At the PBE+D3 level, the (11-20) surface of CaCd2P2 (P-3m1) (4.3 Å film) (remark: doubtful: it includes the strain energy of another functional's geometry) shows a γ_surf of 0.9 J m-2.
According to PBE, an ultrathin sheet of ordered Zr₀.₅Ti₀.₅Se₂ (No. 10) (2-layer) (remark: doubtful) has an average DOS within approximately ±0.2 eV of the Fermi level of 0.168 states/eV per atom.
According to PET-OMAD-S (machine-learned potential), the (112̄0) surface plane of ordered CdSe₀.₅Te₀.₅ (No. 156) (film 6.8 angstroms in thickness) has a γ_surf of 0.3 J m-2.
At the PBE level, the (100) surface plane of D023 hafnium trialuminide (film 6.0 angstroms in thickness) shows a mean NN distance of 2.840 Å, an extent of the slab's atomic coordinates along the surface normal of 4.248 Å and a minimum atomic pair distance r_min of 2.805 Å.
At the LDA level, the (110) surface plane of indium phosphide (InP) (film 12.6 angstroms in thickness) (remark: doubtful: it includes the strain energy of another functional's geometry) shows a γ_surf of 0.8 J m-2. In the lab, the (110) surface of InP (F-43m) shows a surface energy of 0.86 J/m² ((110) face, fracture surface energy).
At the PBE level, orthorhombic zinc chloride shows a computed E_gap of 4.1 eV.
At the EAM (force field) level, the (001) surface plane of Al₅Ni (No. 10) (film 12.9 angstroms in thickness) (remark: doubtful: the cells may differ in a second way, such as a distortion that only some of them made, so their differences needn't come from the stated change) shows a γ_surf of 1.0 J m-2.
According to PET-MAD-S 1.6 (machine-learned potential), the (112̄0) surface plane of alpha-NaFeO2-type HfSrN₂ (film 8.2 angstroms in thickness) has a γ_surf of 1.7 J m-2.
According to PBEsol, the (100) surface plane of TiLaSi₂ (No. 31) (film 3.7 angstroms in thickness) has an average DOS within approximately ±0.2 eV of the Fermi level of 1.017 states/eV per atom.
According to RPBE, the (112̄0) surface plane of InAlAsBi (No. 160) (film 6.7 angstroms in thickness) has an ionization energy of 4.4 eV.
According to optB86b-vdW, an ultrathin sheet of orthorhombic germanium monosulfide (1L) has a computed minimum direct band gap of 1.811 eV. In experiments on bulk GeS (Pnma), the smallest direct gap is 1.6 eV (single crystal, room-temperature absorption).
At the optB86b-vdW level, Sr2ZrSnO6 (C2/m) shows a computed E_gap of 4.0 eV.